Ba2Ag5AsSe5S [Cm]
functional: r2SCAN+rVV10
theoretical direct gap Eg,dir: 0.649 eV

wurtzite aluminum nitride
functional: DFT-LDA
theoretical direct gap Eg,dir: 4.491 eV
measured: band gap = 6.02 eV (298 K, direct)

ordered Cd0.25Hg0.75Te [R3m], under 2 GPa
functional: HSE06 hybrid DFT
theoretical direct gap Eg,dir: 0.332 eV

geikielite (MgTiO3) [R-3], +3% biaxial strain in the (11-20) plane, other dimensions held
functional: DFT (PBEsol)
theoretical direct gap Eg,dir: 3.490 eV
measured: unstrained MgTiO3 (geikielite, R-3): band gap = 3.7 eV

Cu2GeS3 [Imm2]
functional: HSE06 hybrid DFT
remark: doubtful
theoretical direct gap Eg,dir: 0.654 eV
measured: Cu2GeS3 (Cc): band gap = 1.65 eV (powder, 295 K, quantum-efficiency edge)

Al2C [P63/mmc]
functional: r2SCAN+SOC
remark: doubtful: the gap is so narrow that the bands may be crossed or inverted
theoretical direct gap Eg,dir: 0.872 eV

Li3VS3Se [R3m]
functional: DSH
theoretical direct gap Eg,dir: 5.029 eV

K2RuO2Cl4 [I4/mmm]
functional: HSE06 hybrid DFT
theoretical direct gap Eg,dir: 3.179 eV

α-PbO2 [Pbcn], -1% uniaxial strain along [100]
functional: HSE12+SOC
theoretical direct gap Eg,dir: 0.838 eV
strain energy per atom: 0.446 meV per atom
σ (uniaxial, tension positive): -1.060 GPa

InGa2P2As [I-4m2]
functional: DFT-LDA
theoretical direct gap Eg,dir: 0.736 eV

CdAlAsS [R3m], in the unit cell of CdGaAsS
functional: DFT (PBEsol)
theoretical direct gap Eg,dir: 1.141 eV

chalcopyrite ZnSnAs2 [I-42d], -0.8% uniaxial strain along [001]
functional: GW (G0W0 from HSE06)
theoretical direct gap Eg,dir: 0.757 eV
measured: unstrained ZnSnAs2 (chalcopyrite, I-42d): band gap = 0.73 eV (at Γ)

LiTaF6 [C2/m]
functional: TASK
theoretical direct gap Eg,dir: 7.859 eV

NaCaSb [F-43m]
functional: r2SCAN50
theoretical direct gap Eg,dir: 4.399 eV

In5PSb4 [I-4]
functional: HSE06 hybrid DFT
theoretical direct gap Eg,dir: 0.443 eV
direction-averaged hole mass mh (harmonic mean): 0.068 m_e

cubic Hf3N4 [I-43d], -1.5% uniaxial strain along [110]
functional: GW (G0W0 from r2SCAN)
theoretical direct gap Eg,dir: 1.592 eV
measured: unstrained Hf3N4 (I-43d): band gap = 1.8 eV (at an unstated temperature, by x-ray absorption and emission)

silicon diselenide [Ibam], in the unit cell of SiS2
functional: HSE06+D3(BJ)
theoretical direct gap Eg,dir: 2.663 eV

ordered Sn0.25Ge0.75Se0.25Te0.75 [R3m]
functional: PBE0-1/3
theoretical direct gap Eg,dir: 1.288 eV

LiBaAs [P-6m2]
functional: HSE06@PBE
theoretical direct gap Eg,dir: 1.231 eV

Ca4LaB3O10 [Cm], under 7.5 GPa
functional: RS-DDH
theoretical direct gap Eg,dir: 7.797 eV

InAl4Sb5 [I-4], on the lattice of GaAl4Sb5
functional: DFT (PBEsol)
theoretical direct gap Eg,dir: 1.373 eV

BaY2O4 [Cmcm]
functional: r2SCAN meta-GGA
theoretical direct gap Eg,dir: 3.460 eV

SrSn3Te3Se [Amm2]
functional: LAK
theoretical direct gap Eg,dir: 0.402 eV

Yb4Sb2O [I4/mmm]
functional: DFT (PBEsol)
remark: 4f levels left out
theoretical direct gap Eg,dir: 0.700 eV

Al4NP2As [Pm]
functional: r2SCAN+rVV10
theoretical direct gap Eg,dir: 0.205 eV

B2NP [I-42d]
functional: DFT (PBEsol)
theoretical direct gap Eg,dir: 2.210 eV

GaAsSiS [P3m1]
functional: DFT-LDA
theoretical direct gap Eg,dir: 0.988 eV

cesium azide [R-3m]
functional: mBJ
theoretical direct gap Eg,dir: 5.641 eV

Ca2AuSb [Fm-3m]
functional: revM11
theoretical direct gap Eg,dir: 3.675 eV

HfS3 [P21/m], -3% uniaxial strain along [010]
functional: HSE06+D3(BJ)
theoretical direct gap Eg,dir: 1.774 eV
measured: HfS3 (monoclinic ZrSe3-type, P21/m): smallest direct gap = 2.3 eV (nanostructure, UV-vis-NIR absorption)

MgIn2SnN4 [I-42m]
functional: HSE06 hybrid DFT
theoretical direct gap Eg,dir: 1.340 eV

zinc-blende CdTe [F-43m], +2% biaxial strain in the (110) plane, other dimensions held
functional: TASK
theoretical direct gap Eg,dir: 1.717 eV
measured: unstrained CdTe (sphalerite, F-43m): band gap = 1.5 eV (at Γ)